Calculated properties

At the r²SCAN level, BaPtCu (P-6m2) (on the lattice of BaPtZn) shows an ab-plane electron-phonon resistivity at 300 K of 9.864 micro-ohm cm, a phonon resistivity ρ_ph parallel to c at T = 300 K of 33.82 micro-ohm cm, a λ of 0.166 and an electron mean free path at 300 K of 16.46 nm.
At the r²SCAN level, AuGeP2 (I-42d, #122) shows an ab-plane electron-phonon resistivity at 300 K of 51.51 micro-ohm cm, a phonon resistivity ρ_ph parallel to c at T = 300 K of 46.93 micro-ohm cm, a λ of 0.639 and an electron mean free path at 300 K of 4.233 nm.
At the r²SCAN level, NiCuZnAl (P4mm, #99) shows an ab-plane electron-phonon resistivity at 300 K of 5.774 micro-ohm cm, a phonon resistivity ρ_ph parallel to c at T = 300 K of 6.251 micro-ohm cm, a λ of 0.285 and an electron mean free path at 300 K of 15.54 nm.
According to PBEsol, CaRhSi3 (I4mm, #107) (in the CaRhGe3 lattice) has an ab-plane electron-phonon resistivity at 300 K of 42.31 micro-ohm cm, a phonon resistivity ρ_ph parallel to c at T = 300 K of 33.45 micro-ohm cm, a λ of 0.651 and an electron mean free path at 300 K of 4.802 nm.
At the r²SCAN level, Ag3O (P-31m, #162) (remark: doubtful) shows an ab-plane electron-phonon resistivity at 300 K of 69.67 micro-ohm cm, a phonon resistivity ρ_ph parallel to c at T = 300 K of 43.72 micro-ohm cm, a λ of 0.147 and an electron mean free path at 300 K of 12.55 nm.
As measured, Ti2AlC (P63/mmc) has a resistivity of 22.7 μΩ cm (ceramic) and a resistivity of 22.6 μΩ cm (298 K, electrical conductivity). According to r²SCAN, Ti2AlC (R-3m, #166) has an ab-plane electron-phonon resistivity at 300 K of 10.64 micro-ohm cm, a phonon resistivity ρ_ph parallel to c at T = 300 K of 51.18 micro-ohm cm, a λ of 0.190 and an electron mean free path at 300 K of 12.88 nm.
According to r²SCAN, Mg2Ni3As (R-3m, #166) has an ab-plane electron-phonon resistivity at 300 K of 24.83 micro-ohm cm, a phonon resistivity ρ_ph parallel to c at T = 300 K of 7.633 micro-ohm cm, a λ of 0.285 and an electron mean free path at 300 K of 8.323 nm.
According to r²SCAN, RhCuAl6 (P4/mmm, #123) has an ab-plane electron-phonon resistivity at 300 K of 15.57 micro-ohm cm, a phonon resistivity ρ_ph parallel to c at T = 300 K of 15.22 micro-ohm cm, a λ of 0.514 and an electron mean free path at 300 K of 7.420 nm.
According to PBEsol, TiMoAu (P4/nmm, #129) (in the TiNbAu lattice) has an ab-plane electron-phonon resistivity at 300 K of 18.71 micro-ohm cm, a phonon resistivity ρ_ph parallel to c at T = 300 K of 25.01 micro-ohm cm, a λ of 0.295 and an electron mean free path at 300 K of 7.717 nm.
According to r²SCAN, ZrTaNb (I4mm, #107) (in the TiTaNb lattice) (remark: doubtful) has an ab-plane electron-phonon resistivity at 300 K of 44.82 micro-ohm cm, a phonon resistivity ρ_ph parallel to c at T = 300 K of 64.35 micro-ohm cm, a λ of 1.783 and an electron mean free path at 300 K of 1.376 nm.
At the r²SCAN level, BaNiSn3 (I4mm) (on the lattice of SrNiSn3) shows an ab-plane electron-phonon resistivity at 300 K of 16.73 micro-ohm cm, a phonon resistivity ρ_ph parallel to c at T = 300 K of 23.80 micro-ohm cm, a λ of 0.287 and an electron mean free path at 300 K of 11.51 nm.
When unstrained In (I4/mmm) is measured, the resistivity is 8.33 μΩ cm (in the basal plane, 298 K). When unstrained In (fct, I4/mmm) is measured, the electron–phonon coupling constant is 0.834 (tunnelling spectroscopy). When unstrained In (tetragonal, I4/mmm) is measured, the resistivity is 8 μΩ cm (single crystal, along c, 298 K). According to r²SCAN, In (I4/mmm) (+2% uniaxial strain along [001]) has an ab-plane electron-phonon resistivity at 300 K of 9.688 micro-ohm cm, a phonon resistivity ρ_ph parallel to c at T = 300 K of 9.906 micro-ohm cm, a λ of 1.113 and an electron mean free path at 300 K of 7.968 nm.
According to r²SCAN, W2VSi2 (P4/mbm) has an ab-plane electron-phonon resistivity at 300 K of 78.56 micro-ohm cm, a phonon resistivity ρ_ph parallel to c at T = 300 K of 109.5 micro-ohm cm, a λ of 1.114 and an electron mean free path at 300 K of 1.733 nm.
According to PBEsol, PdZn3 (I4/mmm, #139) has an ab-plane electron-phonon resistivity at 300 K of 7.541 micro-ohm cm, a phonon resistivity ρ_ph parallel to c at T = 300 K of 12.55 micro-ohm cm, a λ of 0.325 and an electron mean free path at 300 K of 13.74 nm.
According to r²SCAN, ZrTa2Al4 (I4/mmm, #139) (remark: doubtful) has an ab-plane electron-phonon resistivity at 300 K of 39.32 micro-ohm cm, a λ of 0.168 and an electron mean free path at 300 K of 14.20 nm.
According to r²SCAN, TiZn2Si (P4/mmm, #123) has an ab-plane electron-phonon resistivity at 300 K of 7.156 micro-ohm cm, a phonon resistivity ρ_ph parallel to c at T = 300 K of 11.56 micro-ohm cm, a λ of 0.175 and an electron mean free path at 300 K of 18.05 nm.
According to r²SCAN, Mg3RhAg2 (P4/mmm, #123) has an ab-plane electron-phonon resistivity at 300 K of 5.743 micro-ohm cm, a phonon resistivity ρ_ph parallel to c at T = 300 K of 5.079 micro-ohm cm, a λ of 0.187 and an electron mean free path at 300 K of 23.83 nm.
According to r²SCAN, Zr2AlN (R3m) (on the lattice of Zr2GaN) has an ab-plane electron-phonon resistivity at 300 K of 20.53 micro-ohm cm, a phonon resistivity ρ_ph parallel to c at T = 300 K of 47.82 micro-ohm cm, a λ of 0.382 and an electron mean free path at 300 K of 6.725 nm.
At the r²SCAN level, PtZn2Cu4 (I4/mmm, #139) shows an ab-plane electron-phonon resistivity at 300 K of 4.048 micro-ohm cm, a phonon resistivity ρ_ph parallel to c at T = 300 K of 56.36 micro-ohm cm, a λ of 0.126 and an electron mean free path at 300 K of 31.76 nm.
According to PBEsol, ZrTa2W3 (P4/mmm, #123) (in the ZrTa2Nb3 lattice) has an ab-plane electron-phonon resistivity at 300 K of 13.47 micro-ohm cm, a phonon resistivity ρ_ph parallel to c at T = 300 K of 34.94 micro-ohm cm, a λ of 0.626 and an electron mean free path at 300 K of 4.861 nm.
According to r²SCAN, CaScTaPt2 (I-4m2, #119) has an ab-plane electron-phonon resistivity at 300 K of 32.43 micro-ohm cm, a phonon resistivity ρ_ph parallel to c at T = 300 K of 29.99 micro-ohm cm, a λ of 0.253 and an electron mean free path at 300 K of 10.39 nm.
At the r²SCAN level, CaIr2SiP (I4mm, #107) shows an ab-plane electron-phonon resistivity at 300 K of 20.73 micro-ohm cm, a phonon resistivity ρ_ph parallel to c at T = 300 K of 13.47 micro-ohm cm, a λ of 0.259 and an electron mean free path at 300 K of 11.91 nm.
At the r²SCAN level, TaRhRu2 (I-4m2) shows an ab-plane electron-phonon resistivity at 300 K of 19.61 micro-ohm cm, a phonon resistivity ρ_ph parallel to c at T = 300 K of 20.74 micro-ohm cm and an electron mean free path at 300 K of 4.319 nm.
According to r²SCAN, RuPt2Au (P4/mmm, #123) has an ab-plane electron-phonon resistivity at 300 K of 14.36 micro-ohm cm, a phonon resistivity ρ_ph parallel to c at T = 300 K of 19.28 micro-ohm cm, a λ of 0.489 and an electron mean free path at 300 K of 5.421 nm.
Measurements on unstrained YB2C2 (P4/mbm) find an electron–phonon coupling constant of 0.4 (polycrystal, by McMillan's formula, McMillan formula with Tc = 1.0 K). At the PBEsol level, YB2C2 (P4/mbm) (on the lattice of LaB2C2) shows an ab-plane electron-phonon resistivity at 300 K of 27.41 micro-ohm cm, a phonon resistivity ρ_ph parallel to c at T = 300 K of 32.52 micro-ohm cm, a λ of 0.701 and an electron mean free path at 300 K of 5.698 nm.
According to r²SCAN, Nb2PtPd (P4/mmm) has an ab-plane electron-phonon resistivity at 300 K of 12.44 micro-ohm cm, a phonon resistivity ρ_ph parallel to c at T = 300 K of 9.837 micro-ohm cm, a λ of 0.410 and an electron mean free path at 300 K of 7.832 nm.
According to r²SCAN, NbMoGe2 (P3m1) has an ab-plane electron-phonon resistivity at 300 K of 53.62 micro-ohm cm, a phonon resistivity ρ_ph parallel to c at T = 300 K of 42.93 micro-ohm cm, a λ of 0.415 and an electron mean free path at 300 K of 4.577 nm.
According to r²SCAN, LaAgCuAl3 (P-6m2, #187) (in the LaAgCuZn3 lattice) has an ab-plane electron-phonon resistivity at 300 K of 14.08 micro-ohm cm, a phonon resistivity ρ_ph parallel to c at T = 300 K of 16.90 micro-ohm cm, a λ of 0.243 and an electron mean free path at 300 K of 14.16 nm.
According to r²SCAN, Pt5Cu (P4/mmm, #123) (in the Au5Cu lattice) has an ab-plane electron-phonon resistivity at 300 K of 27.81 micro-ohm cm, a phonon resistivity ρ_ph parallel to c at T = 300 K of 37.24 micro-ohm cm, a λ of 0.797 and an electron mean free path at 300 K of 3.712 nm.
According to PBEsol, ZrTiN2 (P-6m2, #187) has an ab-plane electron-phonon resistivity at 300 K of 23.74 micro-ohm cm, a phonon resistivity ρ_ph parallel to c at T = 300 K of 9.389 micro-ohm cm, a λ of 0.312 and an electron mean free path at 300 K of 10.09 nm.
According to r²SCAN, BaMgAg2 (R-3m, #166) has an ab-plane electron-phonon resistivity at 300 K of 12.49 micro-ohm cm, a phonon resistivity ρ_ph parallel to c at T = 300 K of 33.88 micro-ohm cm, a λ of 0.336 and an electron mean free path at 300 K of 10.32 nm.
According to r²SCAN, Hf2CN (I4_1/amd, #141) has an ab-plane electron-phonon resistivity at 300 K of 10.29 micro-ohm cm, a phonon resistivity ρ_ph parallel to c at T = 300 K of 16.55 micro-ohm cm, a λ of 0.408 and an electron mean free path at 300 K of 10.61 nm.